{"formula": "monoclinic Cs2TiBrI2Cl3", "sg": "Cm, #8", "xc": "PET-MAD-S 1.6+D3(BJ) (machine-learned potential)", "G_VRH [GPa]": 6.63, "E_Hill [GPa]": 16.97, "Γ-point frequency of the computational cell's topmost phonon branch [cm^-1]": 339.1, "excess enthalpy over a mechanical mixture of I4mm Cs2TiBrI5 and I4mm Cs2TiBrCl5 [meV per atom]": 10.75}
{"formula": "monoclinic Ge5SiP6", "sg": "Cm, #8", "case": "nanosheet, 2 layers", "xc": "PBE+D3(BJ)", "electron affinity χ [eV]": 4.2}
{"formula": "monoclinic ZrTiGe2Si2", "sg": "P2, #3", "case": "hafnium atom occupying a titanium lattice site (Hf_{Ti}) (10-fold site), 25% Hf", "xc": "PBE", "density of states within about 0.4 eV of the Fermi energy [states/eV per atom]": 0.352}
{"formula": "triclinic GeHfSiO6", "sg": "P1, #1", "xc": "PW91", "remark": "doubtful: it includes the strain energy of another functional's geometry", "ΔE_f [eV atom⁻¹]": -2.5}
{"formula": "trigonal Ga2AlN3", "sg": "P3m1, #156", "case": "oxygen atom occupying a nitrogen lattice site (O_{N}) (next to 4 Ga), 16.7% O", "xc": "PBEsol", "lattice constant a [Å]": 3.168, "lattice parameter c [Å]": 7.828, "avg. dopant–NN distance (4 neighbors) [Å]": 2.018, "change in cell volume per atom [%]": 2.202}
{"formula": "rhombohedral Sc2O3 (scandium oxide)", "sg": "R-3c, #167", "xc": "MACE-MPA-0 (machine-learned potential)", "ΔE_f [eV atom⁻¹]": -3.7, "expt.": "Sc2O3 (Ia-3): formation enthalpy = -1910.6 kJ/mol"}
{"formula": "orthorhombic Sc5Al3N8", "sg": "Cmm2, #35", "xc": "AM05", "remark": "doubtful: it includes the strain energy of another functional's geometry", "ΔE_f [eV atom⁻¹]": -1.6}
{"formula": "cubic BaSrTiSnO6", "sg": "F-43m, #216", "case": "sodium atom occupying a barium lattice site (Na_{Ba}), 1 in 4", "xc": "LDA", "theoretical largest spacing between adjacent energy levels near the Fermi level [eV]": 3.337, "theoretical occupied-unoccupied gap [eV]": 0.000}
{"formula": "tetragonal TiWTe8", "sg": "P422, #89", "case": "(100) surface plane, 12.9 Å film", "xc": "PBEsol", "work function Φ [eV]": 4.8}
{"formula": "GeC3O8", "sg": "C2", "case": "Sb substituting for C (site 2 of 2), 1 in 6", "xc": "r²SCAN", "theoretical largest spacing between adjacent energy levels near the Fermi level [eV]": 2.331, "theoretical occupied-unoccupied gap [eV]": 0.802}
{"formula": "zinc-blende SiGe", "sg": "F-43m", "case": "(110) surface, 9.9 Å film, hydrogen-capped", "xc": "HSE06@PBE", "theoretical E_g [eV]": 1.7, "expt.": "Si0.5Ge0.5 (alloy, amorphous): optical gap = 1.45 eV (film, hydrogenated a-Si,Ge:H, about 50 at.% Ge, glow discharge, Tauc plot)"}
{"formula": "LaY5Nb2O14", "sg": "C2/m", "xc": "r²SCAN", "remark": "doubtful: the cell and its end members may not have kept one structure", "excess enthalpy over a mechanical mixture of Cmcm La3NbO7 and Cmcm Y3NbO7 [meV per atom]": -17.86}
{"formula": "trigonal Ga3PSb2", "sg": "P3m1, #156", "case": "selenium atom occupying a phosphorus lattice site (Se_{P}) (site 1 of 2), 1 in 6", "xc": "vdW-DF-C09", "remark": "doubtful: it includes the strain energy of another functional's geometry", "substitution energy [eV]": -0.2}
{"formula": "Ti3O5 (trititanium pentoxide)", "case": "(001)-cut slab, about 10 Å thick, with W for the outermost Ti", "xc": "r²SCAN", "theoretical E_g [eV]": 0.0}
{"formula": "rhombohedral Sb2Te3 (antimony telluride)", "sg": "R-3m, #166", "case": "nanosheet, 1 layer", "xc": "LDA", "electron affinity χ [eV]": 4.4}
{"formula": "tetragonal Sr2NbTiO6", "sg": "P4/mmm, #123", "case": "neutral oxygen monovacancy (V_{O}) (next to 1 Nb and 1 Ti), 30-atom cell", "xc": "LAK", "density of states within about 0.4 eV of the Fermi energy [states/eV per atom]": 0.274}
{"formula": "orthorhombic NbWCN", "sg": "Pmma, #51", "xc": "r²SCAN", "lattice constant a [Å]": 5.548, "b-axis length [Å]": 2.961, "lattice parameter c [Å]": 5.126}
{"formula": "tetragonal Si3Ge", "sg": "P-4m2, #115", "xc": "WC", "theoretical E_g [eV]": 0.3}
{"formula": "orthorhombic Ta4CuPt3Al8", "sg": "Immm, #71", "xc": "PBE", "ΔE_f [eV atom⁻¹]": -0.2}
{"formula": "3C-SiC", "sg": "F-43m", "xc": "Tersoff (force field)", "volume [Å3/atom]": 10, "expt.": "volume = 10.35 Å³/atom (diffraction)"}
{"formula": "Fe (iron)", "case": "(110)-cut slab, about 8 Å thick, with Co for the outermost Fe", "xc": "PBE", "average distance from each atom to its closest neighbor [Å]": 2.400, "thickness between the outermost atoms [Å]": 5.939, "nearest-neighbour separation between a substitutional atom and the host film [Å]": 2.400}
{"formula": "tetragonal LaIrP", "sg": "I41md, #109", "xc": "PBE", "remark": "doubtful: it includes the strain energy of another functional's geometry", "ΔE_f [eV atom⁻¹]": -1.1}
{"formula": "InGaAlAs3", "sg": "P3m1", "case": "(11-20) surface, 6.2 Å film", "xc": "HSE06@PBE", "electron affinity χ [eV]": 4.6}
{"formula": "tetragonal GaAl4As5", "sg": "I-4, #82", "xc": "r²SCAN", "remark": "doubtful: it includes the strain energy of another functional's geometry", "ΔE_f [eV atom⁻¹]": -0.6}